Calculated properties

With r²SCAN, we obtain for MnRu2Ir5 [I4/mmm] a bulk modulus of 318 GPa.
Calculations on YbO [Fm-3m] with r²SCAN yield a bulk modulus of 132 GPa. Experiment gives YbO (Fm-3m) a bulk modulus of 130 GPa (give or take 10, by x-ray diffraction under pressure).
With r²SCAN, we obtain for Cd2Si2As3P [C2] a bulk modulus of 72 GPa.
Calculations on Bi2MoO6 [Pbca] with r²SCAN yield a bulk modulus of 50 GPa.
With r²SCAN, we obtain for layered perovskite K2La2Ti3O10 a bulk modulus of 116 GPa.
Calculations on SrMg2Au2In [P-3m1] with r²SCAN yield a bulk modulus of 51 GPa.
Calculations on Sc3Ni2Cu2 [C2/m] with r²SCAN yield a bulk modulus of 104 GPa.
Calculations on MgMoB4 [Immm] with r²SCAN yield a bulk modulus of 237 GPa.